* Ga3AlPAs3 (Pmm2), +1.5% uniaxial strain along [010], other dimensions held: HSE06 computed direct band gap 1.722 eV
* NbCo2Cu (Fm-3m), -1.5% biaxial strain in the (001) plane: mBEEF computed E_gap 0.00 eV
* CdCu₂Se₅Zn₂ (R3m, No. 160): SevenNet-l3i5 (machine-learned potential) compression modulus 55 GPa
* Ti2AgCuGa2 (P-6m2), at 12 GPa: PBEsol volume 13.9 Å^3/atom
* wurtzite zinc sulfide (P6₃mc, No. 186), -0.8% uniaxial strain along [11-20]: Stillinger-Weber (force field) volume 19.7 Å^3/atom [lab value: unstrained ZnS (P63mc): volume 19.81 Å³/atom (diffraction)]
* AgSnF3 (P1): PBEsol (remark: doubtful) direction-averaged hole mass m_h (harmonic mean) 1.273 m_e
* CuLaSb (P6̄m2, No. 187): BEEF-vdW (ρλ)_ab 17.87 10⁻¹⁶ Ω m², out-of-plane (c-axis) ρλ product 17.60 10⁻¹⁶ Ω m²
* CuMg₂Sc₂ (I4/mmm, No. 139), -0.5% uniaxial strain along [100]: r²SCAN computed E_gap 0.00 eV
* GaN₄Sc₂Y (R3m, No. 160): r²SCAN volume 11.7 Å^3/atom
* Cs2RbScF6 (Fm-3m), on the lattice of Cs2RbAlF6: DD-RSH-CAM computed direct band gap 13.23 eV
* CuV₂ (P2₁/m, No. 11): PET-MAD-S 1.6 (machine-learned potential) lowest optical phonon frequency at Γ (imaginary shown as negative) 84.10 cm^-1
* RbCuS (I4/mmm): LDA CBM effective mass 0.49 m_e